Computed values

formula & space group & theory & result & measured \\
\hline
Ga$_{7}$NP$_{3}$Bi$_{3}$ & R3m, no. 160 & LDA & calculated band gap 0.00 eV & - \\
GePb10C & P3m1 & BEEF-vdW & formation energy 0.58 eV per atom & - \\
WP2 & Immm & HSEsol & calculated band gap 0.00 eV & WP2 (Cmc21): band gap 0 eV (a metal, no gap) \\
NbTiSi2 & Amm2 & SG4 & volume 14.8 Å³ per atom & - \\